Task: estimate the LDA result for Ba₃InN (space group Pm3̄m).
Answer: volume per atom 32 Å³ per atom

Measurements on unstrained ZrO (Fm-3m) find a volume of 12.33 Å³/atom (diffraction).
Q: What does HSE06 give for hexagonal zirconium monoxide (-0.8% uniaxial strain parallel to [11̄00])?
A: The volume per atom is 13 Å³ per atom.

Task: estimate the mBEEF result for ordered In₀.₇₅Ga₀.₂₅N (space group P4̄3m).
Answer: volume per atom 14 Å³ per atom

Task: estimate the SevenNet-0 (machine-learned potential) result for Ti4NbCo5 (space group P4/mmm) (at 4.5 GPa).
Answer: volume per atom 13 Å³ per atom

Measurements on Ba2ZrO4 (I4/mmm) at ambient pressure find a volume of 17.16 Å³/atom (diffraction).
Task: estimate the r2SCAN+D3(BJ) result for Ruddlesden-Popper Ba2ZrO4 (space group I4/mmm) (at 9 GPa).
Answer: volume per atom 16 Å³ per atom

Q: What does r2SCAN give for Ba₂ClO₃Sc (space group P4/nmm)?
A: The volume per atom is 19 Å³ per atom.

Q: What does r2SCAN give for ordered AgInSe₀.₅S₀.₅Te (space group P1)?
A: The volume per atom is 30 Å³ per atom.

Q: What does rev-vdW-DF2 give for WMnNiAl (space group F-43m)?
A: The volume per atom is 13 Å³ per atom.

Q: What does r2SCAN+D3(BJ) give for dolomite-type C₂MgO₆Sr (biaxial ε∥ = -2%, (0001) plane)?
A: The volume per atom is 11 Å³ per atom.

Experimentally, Zn2TiO4 (P4322) has a volume of 10.81 Å³/atom (diffraction).
Q: What does MACE-MPA-0 (machine-learned potential) give for zinc orthotitanate (space group C2/m)?
A: The volume per atom is 12 Å³ per atom.

Task: estimate the TPSS result for CaPb₂SnTe₄ (space group P4/mmm).
Answer: volume per atom 34 Å³ per atom

Task: estimate the PBEsol result for Sc3Zr3Ru3Cu2Pt (space group Imm2).
Answer: volume per atom 17 Å³ per atom

Q: What does r2SCAN+SOC give for ordered Zr₄Al₀.₅In₀.₅ (space group P4/m)?
A: The volume per atom is 22 Å³ per atom.

Q: What does EAM (force field) give for PdTa (space group P4/nmm) (biaxial ε∥ = +3%, (001) plane)?
A: The volume per atom is 17 Å³ per atom.

Task: estimate the PET-MAD-S 1.6 (machine-learned potential) result for Cl₆Cs₂RbRh (space group Fm3̄m).
Answer: volume per atom 32 Å³ per atom

Task: estimate the r2SCAN result for CdSe₃Zn₂ (space group Imm2).
Answer: volume per atom 25 Å³ per atom

Q: What does rVV10 give for ordered SbNTe₀.₅Se₀.₅ (space group P1̄)?
A: The volume per atom is 33 Å³ per atom.

Task: estimate the SevenNet-l3i5 (machine-learned potential) result for F₆FeIn (space group P1̄) (-1.5% uniaxial strain parallel to [112̄0]).
Answer: volume per atom 15 Å³ per atom

Task: estimate the MACE-MPA-0 (machine-learned potential) result for P₂ScTi (space group R3̄m) (at p = 20 GPa).
Answer: volume per atom 15 Å³ per atom

Task: estimate the PET-OMAD-S+D3(BJ) (machine-learned potential) result for TiSnO4 (space group I-4m2) (+3% biaxial strain in the (001) plane).
Answer: volume per atom 13 Å³ per atom

Q: What does r2SCAN+D3(BJ) give for Mo₂S₅TeW (space group P3m1) (biaxial ε∥ = -0.5%, (0001) plane)?
A: The volume per atom is 19 Å³ per atom.

Q: What does TM give for Sc2MgO4 (space group R3m)?
A: The volume per atom is 12 Å³ per atom.

Q: What does LDA give for Cu₂S₄V (space group P4̄2m) (biaxial ε∥ = +1.6%, (001) plane)?
A: The volume per atom is 19 Å³ per atom.

Q: What does PBEsol give for Co₂CuNiZr₈ (space group P422)?
A: The volume per atom is 18 Å³ per atom.

Task: estimate the PBEsol result for AlAs₂In₂Sb (space group I4̄m2) (at p = 3 GPa).
Answer: volume per atom 27 Å³ per atom

Q: What does MACE-MPA-0 (machine-learned potential) give for AlIn₃N₇Sc₃ (space group R3m)?
A: The volume per atom is 12 Å³ per atom.

Task: estimate the PBEsol result for SrTiPt2In (space group I-4m2).
Answer: volume per atom 21 Å³ per atom

Q: What does r2SCAN give for PtPd (space group P-6m2)?
A: The volume per atom is 15 Å³ per atom.

Q: What does r2SCAN give for Al₂InN₃ (space group P3m1) (+2% uniaxial strain parallel to [0001])?
A: The volume per atom is 12 Å³ per atom.

Task: estimate the BLYP result for Br₃CdCl₃RbSb (space group P1) (-1.6% uniaxial strain parallel to [100]).
Answer: volume per atom 39 Å³ per atom

Q: What does PBEsol give for Ge3Si2C3 (space group Fmm2)?
A: The volume per atom is 13 Å³ per atom.

Q: What does r2SCAN give for Cu₆GePd (space group P6̄m2)?
A: The volume per atom is 12 Å³ per atom.